DFT results

| Compound | Space group | System | experiment | Functional | Remark | Result |
|---|---|---|---|---|---|---|
| SbAuS3 | #15 | - | - | PBE | - | volume 23.6 Å³ per atom |
| Na3VO4 | #121 | +1.6% isotropic strain within the (001) plane | - | SevenNet-l3i5 (machine-learned potential) | - | volume 15.7 Å³ per atom |
| PbVCO | P3m1 | +0.75% shear strain between [1-100] and [0001] | - | PBEsol | - | mean distance to the nearest neighbour 1.934 Å; shortest distance from O to its first shell of neighbours 1.642 Å; longest distance from O to its first shell of neighbours 1.642 Å |
| ZrSnS4 | #10 | ε_[001] = -1%, uniaxial | - | LDA | - | lowest optical phonon at the zone centre (negative if imaginary) 45.04 cm⁻¹ |
| Zn3As2 | Pn-3m | at 3 GPa | Zn3As2 (Pn-3m) at ambient pressure: volume 19.61 Å³/atom (diffraction) | LAK | - | volume 20.1 Å³ per atom |
| In2GaP2Bi | #156 | - | - | LDA | - | volume 26.6 Å³ per atom |
| LiMnSbO4 | #95 | - | - | r2SCAN | - | largest spin moment on one atom 4.490 μB |
| CSi2O6 | #21 | 2 GPa | - | PBEsol | - | electron effective mass 0.55 electron masses |
| cubic BaZrO3 | #221 | +2.4% (110) biaxial strain, out-of-plane dimension fixed | unstrained BaZrO3 (cubic perovskite, Pm-3m): highest zone-centre phonon 520 cm⁻¹ (ceramic, IR spectroscopy) | PET-MAD-S 1.6+D3(BJ) (machine-learned potential) | without LO-TO splitting | highest zone-center phonon 453 cm⁻¹ |
| K5CuS3 | #189 | constrained to the K5NaS3 lattice | - | B3LYP | - | calculated band gap 2.00 eV |
| Hf2ZrTiO8 | #111 | -0.5% isotropic strain within the (001) plane | - | LDA | - | calculated band gap 3.37 eV |
| CuGaBTe4 | I-4 | - | - | PET-OMAD-S (machine-learned potential) | - | shear modulus (Hill average) 18.13 GPa; Young's modulus (Hill average) 47.69 GPa; elastic constant C11 70.06 GPa; elastic constant C12 45.39 GPa; elastic constant C13 31.51 GPa; elastic constant C33 47.07 GPa |